rhombohedral lithium antimonate [R-3] / r²SCAN / cell volume per atom 11 Å3/atom; vs measured: LiSbO3 (Pnna): volume 10.78 Å³/atom (diffraction)
HfO2: polar orthorhombic HfO2 with 5 H added, in charge state +1, structure 5afeb9 / our DFT code (PBEsol) / energy change from the start 0.06 eV
orthorhombic CoLaSi2 [Cmcm], (061) face / r²SCAN / specific surface energy 1.4 J m-2
orthorhombic Bi2PbPd4P [Imm2], (101) face / r²SCAN / specific surface energy 0.6 J m-2
ThPt2 [I4/mmm], (112) surface / r²SCAN / WF 3.8 eV
Si grown at 1100 °C and doped with Ga to 10^18.8 cm⁻³ / VASP (PBEsol with hybrid band edges) / log10 of the hole concentration in cm⁻³ 18.71 / log₁₀ of the charge carried by compensating defects in e per cm³ 12.99
450 °C-annealed AlSb with a GaSb content of 28% and zinc doping of 10^19.35 cm⁻³ (growth conditions: 700 °C, anion share 0.4, 10^−1 bar hydrogen) / our DFT code (r²SCAN) (remark: in holes, at the solubility limit) / doping limit in cm⁻³ (log10) 20.37
monoclinic RbBa3N3Te3 [P2/m] / HSE06 / calculated VBM–CBM gap 2.5 eV
tetragonal Sn2AlNb4Ti [I4/mcm] / PBEsol / cell volume per atom 18 Å3/atom
La2LuScO6 [C2/m] / r²SCAN / volumetric mass density 7.03 g/cc / signed distance to the hull of all other phases (positive above) 30 meV per atom / E_coh per atom 7.10 eV per atom
monoclinic scandium borate [C2/c] / r²SCAN / calculated minimum vertical gap between the valence and conduction bands 4.89 eV
rhombohedral CuRa2O2I [R-3m] / r²SCAN+rVV10 / volumetric mass density 6.31 g/cc / signed distance to the hull of all other phases (positive above) -6 meV per atom / E_coh per atom 4.49 eV per atom